Computed values

PET-MAD-S 1.6 (machine-learned potential) predicts that Al3AsP2 (Pmm2) (remark: without LO-TO splitting) has a highest optical phonon frequency at Γ of 460 1/cm.

rigid-ion Morse (force field) predicts that O6Si2Ti (C222) has a lowest q = 0 optical phonon frequency ν_opt (minus sign if imaginary) of -55.23 1/cm.

PET-OMAD-S (machine-learned potential) gives Hf3Bi2S3 (P-62m) a lowest q = 0 optical phonon frequency ν_opt (minus sign if imaginary) of 79.67 1/cm.

PBE+D3(BJ) predicts that Hf2I3P3 (Pm) (-1% (001) biaxial strain) has a maximum distance from P to its first-shell neighbors of 2.211 Å and a strain perpendicular to the (001) plane of 0.622 %.

rigid-ion Morse (force field) predicts that GeMg4O8Sn (P3m1) has a lowest q = 0 optical phonon frequency ν_opt (minus sign if imaginary) of -98.83 1/cm.

PBE gives AlFe3GeMo3 (Pm) (+2.4% (010) biaxial strain) a maximum distance from Fe to its first-shell neighbors of 2.951 Å and a strain perpendicular to the (010) plane of -1.626 %.

PBE predicts that wurtzite magnesium telluride (P6_3mc) ((11-20) plane strained biaxially by +2%, remaining dimensions unchanged) has a computed band gap of 2.16 eV. As measured, unstrained MgTe (β, wurtzite, P63mc) has a band gap of 3.49 eV (direct).

PBE gives cotunnite hafnium dioxide (Pnma) (-2% (010) biaxial strain) a cell parameter a of 5.442 Å, a cell parameter along the b axis of 3.392 Å, a lattice constant c of 6.374 Å, a density of 11.88 g/cm3, a mean distance to the closest neighbouring atom of 2.112 Å and a minimum first-shell coordination distance d_min of Hf of 2.112 Å. In the lab, unstrained HfO2 (phase not stated) shows a density of 10.1 g/cm³.

HSE06@PBE predicts that MgO2Zn (C2/m) has a computed band gap of 3.79 eV. When MgO2Zn (alloy, P63mc) is measured, the band gap is 4.5 eV (film).

HSE06@PBE predicts that ZnSnO3 (R3c) (+3% biaxial strain in the (0001) plane, other dimensions held) has a computed minimum direct band gap of 2.283 eV. Measurements on unstrained ZnSnO3 (R3c) find a band gap of 3.4 eV.

HSE06@PBE gives AgLiCl2 (R-3m) a computed minimum direct band gap of 4.582 eV.

PBE predicts that BGaSb2 (R3m) has a cell volume per atom of 23.9 Å³ per atom.

LAK gives Al2GaN3 (C222) a hole eff. mass (directional harmonic avg.) of 0.673 m_0.

PBEsol gives MnCo3PbGa3 (R3) (-1% biaxial strain in the (0001) plane) a cell volume per atom of 13.7 Å³ per atom.

PET-OMat-S (machine-learned potential) predicts that MnSnS2 (C2/m) has a polycrystalline shear modulus in the Voigt-Reuss-Hill approximation of 28.47 GPa, a VRH Young's modulus of 74.28 GPa, a ν_VRH of 0.305, a speed of sound (longitudinal, polycrystalline) of 4.633 km s⁻¹, a transverse sound velocity vt of the polycrystalline aggregate of 2.456 km s⁻¹ and an elastic-constant Debye temperature TD of 296.6 K.

PBEsol gives As2Ga3InSb2 (Pm) (-1% (001) biaxial strain) a computed band gap of 0.00 eV.